Sr4Ta2O9 (P63/m) by PBEsol -> frequency of the lowest Γ-point optical mode (negative values denote imaginary frequencies) 31.40 cm⁻¹
BeZn3Te4 (P-4m2), +1.2% biaxial strain in the (100) plane by r2SCAN -> frequency of the lowest Γ-point optical mode (negative values denote imaginary frequencies) 51.60 cm⁻¹, ⟨ε<sub>∞</sub>⟩ 7.599, isotropically averaged refractive index n(λ → ∞) 2.757
tetragonal Ni<sub>2</sub>AgGe (P4/mmm, tetragonal) by MACE-MPA-0 (machine-learned potential) -> frequency of the lowest Γ-point optical mode (negative values denote imaginary frequencies) 68.36 cm⁻¹
orthorhombic GdScO<sub>3</sub> (gadolinium scandate) (Pnma, orthorhombic), -3% uniaxial strain along [001] by HSE06 -> frequency of the lowest Γ-point optical mode (negative values denote imaginary frequencies) 87.97 cm⁻¹
rhombohedral PbSb<sub>2</sub>SnO<sub>6</sub> (R3, rhombohedral) by MACE-MPA-0+D3(BJ) (machine-learned potential) -> frequency of the lowest Γ-point optical mode (negative values denote imaginary frequencies) 45.73 cm⁻¹
trigonal InGa<sub>5</sub>P<sub>3</sub>As<sub>3</sub> (P3m1, trigonal), on the lattice of InGa5P3Sb3 by r2SCAN -> frequency of the lowest Γ-point optical mode (negative values denote imaginary frequencies) 39.42 cm⁻¹
3R-WS2 (R3m), +1.2% uniaxial strain along [1-100] by r²SCAN+D3(BJ) -> frequency of the lowest Γ-point optical mode (negative values denote imaginary frequencies) 297.1 cm⁻¹, directionally averaged lattice thermal conductivity κ<sub>L</sub> at 300 K 125.6 W/(m K), in-plane (⊥ c) lattice thermal conductivity at 300 K 186.8 W/(m K), isotopically pure lattice thermal conductivity κ<sub>pure</sub> at 300 K, averaged over x, y and z 170.4 W/(m K) [experiment: unstrained WS2 (P63/mmc): thermal conductivity 53 W/(m K) (bilayer), thermal conductivity 124 W/(m K) (in the basal plane, 295 K)]
monoclinic CaAg<sub>2</sub>P (Cm, monoclinic) by PBEsol -> frequency of the lowest Γ-point optical mode (negative values denote imaginary frequencies) 45.16 cm⁻¹
orthorhombic HfNbC<sub>2</sub> (Pmmn, orthorhombic) by PBEsol -> frequency of the lowest Γ-point optical mode (negative values denote imaginary frequencies) 137.5 cm⁻¹, dimensionless electron–phonon coupling λ<sub>el</sub>-ph 0.623, electron mean free path at 300 K 5.184 nm
tetragonal AsOCl (arsenic oxychloride) (P4/nmm, tetragonal) by rev-vdW-DF2 -> frequency of the lowest Γ-point optical mode (negative values denote imaginary frequencies) -145.9 cm⁻¹
rhombohedral ordered Ga<sub>0.25</sub>Al<sub>0.75</sub>N (R3m, rhombohedral) by PBEsol -> frequency of the lowest Γ-point optical mode (negative values denote imaginary frequencies) 124.1 cm⁻¹, directionally averaged lattice thermal conductivity κ<sub>L</sub> at 300 K 123.4 W/(m K), in-plane (⊥ c) lattice thermal conductivity at 300 K 156.4 W/(m K), isotopically pure lattice thermal conductivity κ<sub>pure</sub> at 300 K, averaged over x, y and z 128.6 W/(m K)
tetragonal NaH<sub>2</sub>N (P-42<sub>1</sub>m, tetragonal), -1% biaxial strain in the (001) plane by rVV10 -> frequency of the lowest Γ-point optical mode (negative values denote imaginary frequencies) 138.5 cm⁻¹
cubic MgY<sub>2</sub>In (Fm-3m, cubic) by LDA -> frequency of the lowest Γ-point optical mode (negative values denote imaginary frequencies) 130.9 cm⁻¹
orthorhombic InBNAs (Amm2, orthorhombic) by PET-OMat-S+D3(BJ) (machine-learned potential) -> frequency of the lowest Γ-point optical mode (negative values denote imaginary frequencies) 123.6 cm⁻¹
rhombohedral BaYbB<sub>2</sub>O<sub>6</sub> (R-3, rhombohedral) by r2SCAN (remark: doubtful: differences from other cells or methods may come from unequal k-meshes, smearings or other settings) -> frequency of the lowest Γ-point optical mode (negative values denote imaginary frequencies) 66.14 cm⁻¹
tetragonal MgO (magnesium oxide) (I4/m, tetragonal) by r²SCAN+D3(BJ) -> frequency of the lowest Γ-point optical mode (negative values denote imaginary frequencies) 117.1 cm⁻¹, ⟨ε<sub>∞</sub>⟩ 2.534, isotropically averaged refractive index n(λ → ∞) 1.592, birefringence n<sub>∥</sub> − n<sub>⊥</sub> relative to the optic axis 0.011 [experiment: MgO (Fm-3m): refractive index 1.7 (at 2200 nm, 298 K); MgO (cubic, Fm-3m): electronic permittivity 2.964]